Simulation summary

With r²SCAN+U, we obtain for V4O9(OH) in Aem2, No. 39 a largest atomic magnetic moment of 0.63 Bohr magnetons, a net magnetization of 0.00 T and an energy of the lowest non-ferromagnetic order relative to the ferromagnetic state of -4.6 meV per magnetic atom.
Calculations on Mn6CrO7 in P-4m2, No. 115 with r²SCAN+U yield a largest atomic magnetic moment of 3.98 Bohr magnetons, a net magnetization of 0.00 T and an energy of the lowest non-ferromagnetic order relative to the ferromagnetic state of -198 meV per magnetic atom.
Calculations on Ca2Cu3ZnMn2Se8 in Cm, No. 8 with r²SCAN yield a largest atomic magnetic moment of 4.23 Bohr magnetons, a net magnetization of 0.00 T, a magnitude of the spin polarization at the Fermi level of 0.00 % and an energy of the lowest non-ferromagnetic order relative to the ferromagnetic state of -86.9 meV per magnetic atom.
Calculations on Pr2RuO5 in P4/n, No. 85 with r²SCAN (remark: 4f moments left out) yield a largest atomic magnetic moment of 1.06 Bohr magnetons, a net magnetization of 0.00 T and an energy of the lowest non-ferromagnetic order relative to the ferromagnetic state of -84 meV per magnetic atom.
Measurements on Fe2O(PO4) (Pnma) find an ordered moment of 4.22 μB (for Fe, the larger of two iron sites, at 12.1 K). With r²SCAN+U, we obtain for β-Fe2O(PO4) in I4_1/amd, No. 141 a largest atomic magnetic moment of 3.81 Bohr magnetons, a net magnetization of 0.00 T, a magnitude of the spin polarization at the Fermi level of 0.00 % and an energy of the lowest non-ferromagnetic order relative to the ferromagnetic state of -52 meV per magnetic atom.
Calculations on MnInO(AsO4) in P-1, No. 2 with r²SCAN+U+rVV10 yield a largest atomic magnetic moment of 4.19 Bohr magnetons and an energy of the lowest non-ferromagnetic order relative to the ferromagnetic state of -8 meV per magnetic atom.
With r²SCAN, we obtain for LaNiMn2N3 in Cmcm, No. 63 a largest atomic magnetic moment of 3.14 Bohr magnetons, a net magnetization of 0.00 T, a magnitude of the spin polarization at the Fermi level of 0.00 % and an energy of the lowest non-ferromagnetic order relative to the ferromagnetic state of -113 meV per magnetic atom.
Calculations on Ti2CrSn4 in P-1, No. 2 with r²SCAN yield a largest atomic magnetic moment of 3.34 Bohr magnetons, a magnitude of the spin polarization at the Fermi level of 4 % and an energy of the lowest non-ferromagnetic order relative to the ferromagnetic state of -154 meV per magnetic atom.
With r²SCAN, we obtain for CaLa2IrO6 in P2/c, No. 13 a largest atomic magnetic moment of 0.45 Bohr magnetons, a net magnetization of 0.00 T and an energy of the lowest non-ferromagnetic order relative to the ferromagnetic state of -4 meV per magnetic atom.
Calculations on SrY2NiO5 in P2_1/c, No. 14 with r²SCAN+U yield a largest atomic magnetic moment of 1.61 Bohr magnetons, a net magnetization of 0.00 T and an energy of the lowest non-ferromagnetic order relative to the ferromagnetic state of -4 meV per magnetic atom.
With r²SCAN, we obtain for Sc2Cr3S12 in P321, No. 150 (remark: the magnetic order is undecided) a largest atomic magnetic moment of 2.84 Bohr magnetons, a net magnetization of 0.29 T and an energy of the lowest non-ferromagnetic order relative to the ferromagnetic state of 0.0 meV per magnetic atom.
Experiment gives CuMnRhO4 (spinel, Fd-3m) a saturation moment per atom of 0.336 μB. With r²SCAN+rVV10, we obtain for CuMnRhO4 in Imma, No. 74 a largest atomic magnetic moment of 2.74 Bohr magnetons, a net magnetization of 0.48 T and an energy of the lowest non-ferromagnetic order relative to the ferromagnetic state of 5 meV per magnetic atom.
Calculations on CuNi9O10 in P-1, No. 2 with HSE yield a largest atomic magnetic moment of 1.68 Bohr magnetons and a net magnetization of 0.06 T.
With r²SCAN+U, we obtain for LiFeV2O7 in Cc, No. 9 a largest atomic magnetic moment of 3.89 Bohr magnetons, a net magnetization of 0.00 T and an energy of the lowest non-ferromagnetic order relative to the ferromagnetic state of -6 meV per magnetic atom.
With r²SCAN+U, we obtain for CrV3O7 in P-1, No. 2 a largest atomic magnetic moment of 2.39 Bohr magnetons, a net magnetization of 0.74 T and an energy of the lowest non-ferromagnetic order relative to the ferromagnetic state of 5 meV per magnetic atom.
When FeTiO3 (R-3) is measured, the ordered moment is 4 μB (for Fe, approximate, neutron diffraction). With r²SCAN+U, we obtain for iron(II) titanate in P-1, No. 2 a largest atomic magnetic moment of 3.42 Bohr magnetons, a net magnetization of 0.00 T and an energy of the lowest non-ferromagnetic order relative to the ferromagnetic state of -3 meV per magnetic atom.